Simulation summary

Q: What does PBEsol give for LaRuRh2B in No. 123?
A: The E_form is -0.5 eV atom⁻¹.

Q: What does CHGNet 0.3.0 (machine-learned potential) give for NbPt3 in No. 221 (+0.5% isotropic strain within the (001) plane)?
A: The energy relative to the unstrained structure is 0.262 meV atom⁻¹ and the ⟨σ_∥⟩ (tension positive) is 0.487 GPa.

Q: What does PET-MAD-S 1.6 (machine-learned potential) give for MgAuZn2 in I4/mmm?
A: The E_form is -0.3 eV atom⁻¹.

Q: What does LDA give for NaSr2AcTeSe3 in No. 6?
A: The E_form is -1.8 eV atom⁻¹.

Q: What does LDA give for Mo3S4SeTe in No. 8?
A: The reciprocal of the direction-averaged inverse hole effective mass is 0.875 m_e.

Task: estimate the r2SCAN result for Mg2CdHgS2Se2 in No. 25.
Answer: E_form -1.0 eV atom⁻¹

Q: What does PBEsol give for Zr6PtIn in No. 200?
A: The min. optical phonon freq. at Γ (imag. as negative) is 88.83 1/cm, the electron-phonon coupling parameter is 1.080 and the electronic MFP λ_e (T = 300 K) is 2.022 nm.

Task: estimate the SG4 result for PtInSi in No. 216.
Answer: c44 14.34 GPa, ν_VRH 0.436, polycrystalline longitudinal elastic wave velocity v_l 3.965 km/s, transverse wave speed c_T in a polycrystalline solid 1.337 km/s and Debye temperature from elastic constants 170.1 K

Q: What does HSE06 give for Cu2CdSiS2Se2 in No. 42 (at 2 GPa)?
A: The calculated bandgap is 2.0 eV.

Q: What does PBEsol give for ScInAl2N4 in No. 115 (at 15 GPa)?
A: The volume per atom is 12 A^3/atom.

Q: What does B3LYP give for NaLiTeO4 in No. 82 ([110] axis strained uniaxially by +2.4%) (remark: without LO-TO splitting)?
A: The highest Γ-point phonon frequency is 786 1/cm.

Task: estimate the MS-B86bl result for HfB in Cmcm.
Answer: volume per atom 13 A^3/atom

Q: What does r²SCAN+rVV10 give for CuAgWS4 in I222?
A: The D_calc is 5.105 g/cm3, the mean nearest-neighbour distance is 2.285 angstrom, the a is 5.438 angstrom, the b lattice parameter is 5.862 angstrom, the c is 9.865 angstrom and the average distance between Cu and its 4 nearest neighbours is 2.285 angstrom.

Task: estimate the optB88-vdW result for La3Bi6SbAs2 in C2/m.
Answer: density of states within about 0.4 eV of the Fermi energy 0.587 states/eV per atom

Task: estimate the PBEsol result for Y2RuSi in No. 123.
Answer: Debye temperature from elastic constants 311.2 K

Task: estimate the rMS-RPBEl result for Mg3CdO4 in No. 123.
Answer: E_form -2.1 eV atom⁻¹

Task: estimate the HSE06 result for manganese(II) metasilicate in No. 148 (in the MnGeO3 lattice) (remark: without LO-TO splitting).
Answer: highest Γ-point phonon frequency 737 1/cm

Task: estimate the r2SCAN result for Rb2KTcO4 in No. 82 (at 7.5 GPa).
Answer: volume per atom 17 A^3/atom

Task: estimate the r2SCAN result for Al5As2Sb3 in R-3m (-1% biaxial strain in the (11-20) plane).
Answer: density of states within about 0.2 eV of the Fermi energy 0.379 states/eV per atom, energy relative to the unstrained structure 1.497 meV atom⁻¹ and ⟨σ_∥⟩ (tension positive) -1.172 GPa

Task: estimate the HSE06 result for Mg3AuCu2 in P-3m1 (remark: doubtful: it includes the strain energy of another functional's geometry).
Answer: E_form -0.3 eV atom⁻¹

Measurements on Hf3S5Se (alloy, P-3m1) find a band gap of 1.73 eV (300 K, optical absorption edge).
Task: estimate the B1WC result for Hf3S5Se in No. 8.
Answer: calculated smallest direct gap 1.839 eV

Q: What does vdW-DF-cx give for CaLaPd2As2 in No. 164 ([11-20] axis strained uniaxially by +3.6%)?
A: The volume per atom is 22 A^3/atom.

Q: What does HSE06 give for VW2CN2 in No. 5?
A: The volume per atom is 10 A^3/atom.

Task: estimate the PBEsol result for TiNbC in No. 160 (remark: without LO-TO splitting).
Answer: highest Γ-point phonon frequency 671 1/cm